Computed values

formula & symmetry & system & theory & result & measured \\
\hline
GaIn$_3$P$_4$ & P-43m & - & AM05 & ΔE$_{mix}$ vs. F-43m GaP and F-43m InP 16.75 meV per atom & - \\
CuYOTe & P3m1 & - & MACE-MPA-0 (machine-learned potential) & formation enthalpy -1.6 eV per atom & - \\
TiNiGa & P-62m & (10-10) surface, 17.4 Å film & r2SCAN & computed band-gap energy 0.0 eV & - \\
δ-gallium monoselenide & - & - & HSE06@PBE & computed largest gap near E$_F$ 1.516 eV; computed E$_{gap}$ (HOMO-LUMO) 1.516 eV & GaSe (P63mc): band gap 2.3 eV (film, 3 layers, 77 K, scanning tunnelling spectroscopy) \\